DFT results

compound, symmetry, case, method, remark, result, observed
PtNi, P3m1, spins alternating (11-20) planes, GGA-PBE, -, cell volume per atom 14 Å^3/atom, -
GeBiInS4, -, sheet, GGA-PBE, -, me* 0.19 m₀, -
Pb2ScSbO6, P4/mmm, at 2 GPa, GGA-PBE, -, ΔV/V -1.367 %, -
SnInAg, Cm, -, r²SCAN, -, electronic DOS in a window of about ±0.2 eV centered on the Fermi energy 0.400 states/eV per atom, -
AuAgTe4, P2/c, -0.75% uniaxial strain along [010], PET-OMAD-S+D3(BJ) (machine-learned potential), doubtful: it relaxed to a cell whose proportions differ from the given one's by over 8%, lowest Γ-point phonon frequency excluding acoustic modes (imaginary reported as negative) 44.84 cm⁻¹, -
ordered Cd0.8Hg0.2S, Imm2, +1% biaxial strain in the (001) plane, PET-MAD-S 1.6+D3(BJ) (machine-learned potential), -, E(ε) − E(0) 0.519 meV per atom; ⟨σ∥⟩ (tension positive) 0.324 GPa, -
ordered W0.5Mo0.5Se2, -, "two-dimensional crystal, +1% biaxial strain in its plane", rSCAN, -, electron affinity 4.1 eV, -
ordered In0.25Ga0.375Al0.375N, Pm, -, LDA, -, me* 0.19 m₀, -
Al3PAs2, Imm2, -, r²SCAN, without LO-TO splitting, top zone-centre optical mode 422 cm⁻¹, -
V2WNbO8, Cmm2, -2.4% biaxial strain in the (100) plane, GGA-PBEsol, -, cell volume per atom 10 Å^3/atom, -
rock-salt niobium carbide, Fm-3m, +1.5% biaxial strain in the (001) plane, GGA-PBE, -, crystal density 7.580 g/cc; average nearest-neighbor distance 2.227 Å; shortest Nb–neighbor distance in the first coordination shell 2.227 Å; d_max from Nb to its first coordination shell 2.272 Å; strain component in the direction normal to (001) -0.503 %, "unstrained NbC (cubic, Fm-3m): density = 7.82 g/cm³ (theoretical (fully dense))"
GeSi2O6, C2, -0.5% biaxial strain in the (001) plane, r²SCAN, -, cell volume per atom 13 Å^3/atom, -
AlB2-type NbB2, P6/mmm, +2% uniaxial strain along [0001], r²SCAN, -, calculated band gap Eg 0.0 eV, "unstrained NbB2 (P6/mmm): band gap = 0 eV (a metal, no gap)"
FeI2, -, sheet, HSE03, "doubtful: the run may have ended in a false, metastable or unconverged electronic or spin state", calculated band gap Eg 0.0 eV, -
ReTe2, -, sheet, MACE-MPA-0 (machine-learned potential), without LO-TO splitting, top zone-centre optical mode 147 cm⁻¹, -
2H-copper indium oxide, P6_3/mmc, -, GW (G₀W₀@PBEsol), -, calculated band gap Eg 1.5 eV, -
bcc rubidium, -, +3% uniaxial strain along [001], PET-OMAD-S (machine-learned potential), -, cell volume per atom 84 Å^3/atom, "unstrained Rb (Im-3m): volume = 88.56 Å³/atom (90 K, diffraction)"
sodium antimonite, P4mm, "+2% biaxial strain in the (110) plane, other dimensions held", GGA-PBEsol, doubtful, ⟨σ∥⟩ (tension positive) 2.386 GPa, -
MgHgZnTe3, P3m1, -1.5% biaxial strain in the (0001) plane, MACE-MPA-0 (machine-learned potential), -, lowest Γ-point phonon frequency excluding acoustic modes (imaginary reported as negative) 24.57 cm⁻¹, -
Co6MoTi, P-6m2, -, r²SCAN, -, electronic DOS in a window of about ±0.2 eV centered on the Fermi energy 0.820 states/eV per atom, -
AlB3N4, Imm2, at 4.5 GPa, PBE+D3, doubtful, hole effective mass (harmonic mean over directions) 1.197 m₀, -
Cs2YAgF6, Fm-3m, +3% biaxial strain in the (110) plane, r²SCAN, -, E(ε) − E(0) 5.638 meV per atom; ⟨σ∥⟩ (tension positive) 1.487 GPa, -
ordered Hf0.5Zr0.25Ti0.25O2, C222, +2.4% biaxial strain in the (001) plane, GGA-PBE, -, cell volume per atom 14 Å^3/atom, -
Pd3PbSe4, Pmmm, on the lattice of PbPd3S4, LDA, -, average nearest-neighbor distance 2.362 Å; Se-site bond distance averaged over the first neighbor shell 2.323 Å, -
Li6SiWS8, P-42m, -, GGA-PBE, -, electronic DOS in a window of about ±0.4 eV centered on the Fermi energy 0.462 states/eV per atom; arithmetic mean of the Voigt and Reuss shear moduli 4.51 GPa; polycrystalline Young's modulus (Hill) 11.75 GPa; elastic modulus C11 28.18 GPa; elastic modulus C12 2.96 GPa; elastic modulus C13 1.96 GPa, -
InGa2As3, I-4m2, -1.6% biaxial strain in the (001) plane, GFN1-xTB (tight binding), -, E(ε) − E(0) 3.020 meV per atom; ⟨σ∥⟩ (tension positive) -1.265 GPa, -
La2FeAlO6, R-3, +1.6% biaxial strain in the (0001) plane, PET-OMat-S (machine-learned potential), -, E(ε) − E(0) 0.764 meV per atom; ⟨σ∥⟩ (tension positive) 2.254 GPa, -
SnRbCsF6, P3m1, -1% biaxial strain in the (10-10) plane, PBE0@PBE, -, calculated lowest direct band-gap energy E_dir 8.630 eV, -
brucite-type H2CoO2, -, -1% biaxial strain in the (0001) plane, r²SCAN+rVV10, -, calculated band gap Eg 0.0 eV, -
CsCl-type CsF, Pm-3m, -, PBE+D3(BJ), -, arithmetic mean of the Voigt and Reuss shear moduli 9.15 GPa; polycrystalline Young's modulus (Hill) 24.70 GPa; elastic modulus C11 73.36 GPa; elastic modulus C12 4.32 GPa; elastic modulus C44 2.04 GPa, "CsF (NaCl structure, Fm-3m): shear modulus = 9.61 GPa (polycrystal, 298 K, Voigt-Reuss-Hill average of single-crystal constants, from single-crystal elastic constants), Young's modulus = 25.41 GPa (polycrystal, 298 K, Voigt-Reuss-Hill average of single-crystal constants, from single-crystal elastic constants)"
sodium arsenide, P6_3/mmc, -, optB86b-vdW, without LO-TO splitting, top zone-centre optical mode 215 cm⁻¹, -
spinel CdCr2Se4, Fd-3m, +1% uniaxial strain along [111], CHGNet 0.3.0 (machine-learned potential), -, E(ε) − E(0) 0.293 meV per atom; uniaxial tensile stress (negative in compression) 0.423 GPa, -